Calculated properties

formula, space group, theory, volume [Å³/atom], lab value
Cs2Si2S5, P21/m, HSEsol, 33.5, -
Zr2NiRh5B2, I4/mmm, DFT (r2SCAN), 13.6, -
Mg2Hf5W5Rh6, P-3m1, DFT-PBE, 16.7, -
CsPbBr3, Pmmn, HSEsol, 37.0, "CsPbBr3 (Pnma): volume 39.66 Å³/atom (293 K, diffraction)"
InIrS3, P21/c, DFT (r2SCAN), 18.6, -
Sc7Pt2Te2, Imm2, DFT (r2SCAN), 22.5, -
CaLa2Os2Be2, I4/mmm, r2SCAN+rVV10, 24.1, -
Cs3SbS4, Cmc21, DFT (r2SCAN), 38.0, "Cs3SbS4 (Pnma): volume 36.21 Å³/atom (298 K, diffraction)"